DFT results

LDA gives YScAs$_2$ (space group R$\bar{3}$m) a volume per atom of 21.1 Å³ per atom.
rVV10 gives HgAt2 (space group P42/nmc) a volume per atom of 44.1 Å³ per atom.
PET-MAD-S 1.6 (machine-learned potential) gives In2S2Te (space group I41md) a volume per atom of 31.8 Å³ per atom.
r2SCAN gives HfRuCuSi$_2$ (space group I$\bar{4}$m2) ((001) biaxial strain, ε = +0.75%) a volume per atom of 14.6 Å³ per atom.
r2SCAN gives MgAs2O6 (space group P-31m) (-1.6% uniaxial strain along [11-20]) a volume per atom of 9.9 Å³ per atom.
r2SCAN+D3(BJ) gives Zr$_3$Cu$_4$Ga$_2$ (space group P$\bar{6}$2m) a volume per atom of 15.7 Å³ per atom.
PBEsol gives ZnV$_2$O$_6$ (space group C2) ((100) biaxial strain, ε = +0.75%) a volume per atom of 13.5 Å³ per atom.
r2SCAN gives Zr$_4$V$_2$CN$_5$ (space group P3m1) a volume per atom of 11.0 Å³ per atom.
MACE-MPA-0 (machine-learned potential) predicts that C40 MoSi$_2$ has a volume per atom of 13.5 Å³ per atom. In the lab, MoSi2 (I4/mmm) shows a volume of 13.42 Å³/atom (diffraction).
PBEsol+D3(BJ) gives ordered Mg$_{0.25}$Cd$_{0.25}$Zn$_{0.5}$S (space group P$\bar{4}$2m) ((001) biaxial strain, ε = +2%) a volume per atom of 21.0 Å³ per atom.
SCAN+rVV10 predicts that TaRuBi (space group F$\bar{4}$3m) has a volume per atom of 20.0 Å³ per atom.
MS0 gives CdPbTeO$_6$ (space group P312) a volume per atom of 13.7 Å³ per atom.
r2SCAN+D3(BJ) predicts that PdO$_2$ (space group P6$_3$mc) ((0001) biaxial strain, ε = +0.5%) has a volume per atom of 11.4 Å³ per atom.
r2SCAN+rVV10+SOC predicts that CuGaSeTe (space group I2$_1$2$_1$2$_1$) has a volume per atom of 24.2 Å³ per atom.
BEEF-vdW predicts that NbAgCo2Ni2 (space group Imm2) has a volume per atom of 13.0 Å³ per atom.
r2SCAN gives Cr$_2$Sn (space group I4/mmm) a volume per atom of 14.2 Å³ per atom.
r2SCAN gives Ba2Au (space group I4/mmm) a volume per atom of 41.9 Å³ per atom.
MACE-MPA-0 (machine-learned potential) predicts that Ti$_3$Co$_2$In$_3$ (space group P$\bar{6}$2m) has a volume per atom of 16.6 Å³ per atom.
PET-OMat-S (machine-learned potential) predicts that L12 Ni$_3$Al (ε_[001] = -1%, uniaxial) has a volume per atom of 11.2 Å³ per atom.
PBE0 gives In4Ga3P3As4 (space group R3m) (-1.5% uniaxial strain along [0001]) a volume per atom of 24.6 Å³ per atom.
PBEsol predicts that Ga3AlP3As (space group Amm2) has a volume per atom of 20.8 Å³ per atom.
LDA predicts that Sc$_3$GeSe$_2$ (space group Immm) (ε_[100] = +3%, uniaxial) has a volume per atom of 19.6 Å³ per atom.
PBE0 gives double perovskite MgLa$_2$GeO$_6$ (P = 5 GPa) a volume per atom of 11.3 Å³ per atom.
LDA gives TiS2 (space group P63mc) (+1.6% biaxial strain in the (0001) plane) a volume per atom of 18.2 Å³ per atom. In the lab, unstrained TiS2 (C2/m) shows a volume of 39.12 Å³/atom (diffraction).